Relaxed structures from a DFT study of Y on Ta's site in LiTaO3 (R3c)

They can include metastable forms and reference structures, such as a clean host or a free molecule. Learned potentials proposed many of the starting structures, and made any amorphous part.

A periodic cell (Li16O48Ta15Y, charge +3, atomic moments summing to 0.9 μB), relaxed in r2SCAN with forces of up to 0.36 eV/Å left:
80
Lattice="5.1374 -8.8982 0 -5.1374 -8.8982 0 -5.1374 -2.9661 -9.201" pbc="T T T"
Li -2.674 -16.283 -9.197
Li -5.147 -11.883 -9.163
Li -0.156 -11.757 -9.173
Ta -5.19 -14.804 -8.497
Ta -2.607 -10.367 -8.491
Ta -5.196 -6.082 -8.541
Ta -7.724 -10.332 -8.429
O -4.249 -19.232 -7.566
O -4.547 -13.246 -7.593
O -1.6 -11.711 -7.635
O -4.109 -7.281 -7.551
O -4.122 -16.092 -7.497
O -6.771 -15.06 -7.467
O -1.74 -15.047 -7.521
O -6.74 -11.679 -7.461
O -4.233 -10.558 -7.502
O -1.903 -8.872 -7.505
O -7.034 -8.825 -7.453
O -4.333 -4.43 -7.474
Li -2.649 -13.295 -7.313
Li -5.176 -17.599 -7.107
Li -5.11 -8.907 -6.823
Li -2.42 -4.469 -6.68
O -5.15 -5.026 -6.467
Ta -5.156 -11.863 -6.21
Ta -2.581 -7.453 -6.183
Ta -2.64 -16.423 -6.147
Y 0.006 -11.604 -6.122
O -3.383 -12.137 -5.323
O -3.677 -8.705 -5.251
O -3.684 -17.731 -5.206
O -6.031 -13.218 -5.202
O -5.734 -10.36 -5.166
O -0.957 -7.871 -5.182
O -6.141 -7.611 -5.151
O -3.079 -5.928 -5.161
O -3.251 -14.816 -5.148
O -3.289 -3.18 -5.145
Li -2.969 -10.358 -4.661
Li -0.186 -6.04 -4.625
Li 2.6 -10.391 -4.483
Li -4.944 -6.09 -4.454
O -1.155 -10.721 -4.44
Ta -2.796 -13.419 -3.935
Ta -5.186 -8.876 -3.86
Ta -2.521 -4.354 -3.858
Ta -0.039 -8.863 -3.696
O -1.556 -11.69 -3.381
O -1.477 -14.46 -3.057
O -4.046 -10.204 -2.952
O -1.645 -18.005 -2.871
O 0.99 -13.55 -2.907
O 1.024 -10.224 -2.886
O -4.51 -7.344 -2.927
O 0.699 -7.346 -2.88
O -1.446 -5.772 -2.936
O -4.202 -13.425 -2.796
O -1.842 -2.9 -2.814
O -1.634 -8.94 -2.656
Li -2.608 -7.243 -2.331
Li 0.104 -11.867 -2.219
Li -5.108 -11.753 -2.235
Li 2.612 -7.396 -2.192
Ta 0.016 -14.789 -1.586
Ta 2.575 -10.375 -1.531
Ta -2.656 -10.226 -1.484
Ta -0.049 -5.987 -1.545
O -1.064 -16.087 -0.706
O -3.622 -11.693 -0.654
O -0.655 -13.269 -0.631
O 1.54 -11.687 -0.604
O -0.992 -10.616 -0.627
O 1.893 -8.83 -0.63
O -1.018 -7.256 -0.562
O -3.471 -6.125 -0.64
O 1.628 -6.103 -0.635
O -0.713 -4.427 -0.56
O -3.341 -8.865 -0.452
O -0.931 -1.674 -0.498
Li 2.552 -4.444 -0.005

A periodic cell (Li16O48Ta15Y, charge +3, atomic moments summing to 0.8 μB), relaxed in r2SCAN with forces of up to 0.59 eV/Å left:
80
Lattice="5.1374 -8.8982 0 -5.1374 -8.8982 0 -5.1374 -2.9661 -9.201" pbc="T T T"
Li -2.549 -7.426 -9.079
Ta -5.175 -14.801 -8.483
Ta -7.645 -10.42 -8.538
Ta -5.249 -6.139 -8.539
Ta -2.609 -10.362 -8.448
Li -5.142 -17.727 -8.06
O -4.219 -19.454 -7.784
O -4.479 -13.267 -7.567
O -7.057 -8.884 -7.557
O -4.151 -16.159 -7.542
O -1.725 -15.067 -7.499
O -6.782 -15.005 -7.478
O -6.701 -11.731 -7.492
O -1.622 -11.627 -7.483
O -4.237 -10.546 -7.475
O -1.868 -8.833 -7.467
O -4.138 -7.196 -7.449
Li -2.592 -13.272 -7.061
O -4.786 -4.495 -7.066
Li -5.119 -8.897 -6.788
Li -2.5 -4.432 -6.668
Ta -2.596 -16.336 -6.261
Ta -5.129 -11.901 -6.213
Ta -2.471 -7.422 -6.117
Y 0.016 -11.263 -6.013
O -0.309 -13.563 -5.89
O -3.618 -17.849 -5.316
O -3.359 -12.213 -5.278
O -3.205 -14.87 -5.169
O -6.075 -13.176 -5.182
O -5.668 -10.383 -5.167
O -3.581 -8.678 -5.206
O -6.131 -7.726 -5.229
O -3.119 -5.88 -5.165
O -0.858 -7.553 -5.082
O -3.317 -3.13 -5.143
Li -2.994 -10.438 -4.648
Li -5.017 -6.165 -4.614
Li -0.107 -5.864 -4.578
Li -7.552 -10.445 -4.48
O -1.168 -10.076 -4.435
Ta -5.154 -8.89 -3.868
Ta 0.296 -8.695 -3.878
Ta -2.587 -4.369 -3.87
Ta -2.775 -13.413 -3.793
O -1.526 -9.357 -3.173
O -1.529 -14.66 -3.037
O -4.486 -7.333 -2.969
O -1.604 -17.993 -2.858
O 0.903 -13.469 -2.913
O -1.95 -11.962 -2.858
O -4.086 -10.242 -2.942
O 1.068 -10.139 -2.875
O 0.837 -7.247 -2.853
O -1.516 -5.756 -2.889
O -4.317 -13.461 -2.826
O -1.885 -2.89 -2.819
Li -5.194 -11.768 -2.322
Li -2.657 -7.28 -2.266
Li 0.013 -11.776 -2.248
Li -2.435 -16.294 -2.141
Ta -0.002 -14.786 -1.672
Ta -2.617 -10.514 -1.564
Ta -0.038 -5.984 -1.55
Ta 2.596 -10.375 -1.514
O -3.109 -8.866 -0.764
O -0.918 -10.624 -0.665
O -0.966 -7.371 -0.686
O -3.492 -6.155 -0.687
O -1.035 -16.044 -0.629
O 1.566 -11.674 -0.591
O 1.953 -8.798 -0.602
O 1.591 -6.036 -0.552
O -0.618 -13.337 -0.548
O -3.617 -11.691 -0.489
O -0.767 -4.46 -0.545
O -0.892 -1.662 -0.473
Li 2.426 -13.371 -0.052
Li -0.051 -17.655 -0.003
Li 0.041 -8.965 -0.002
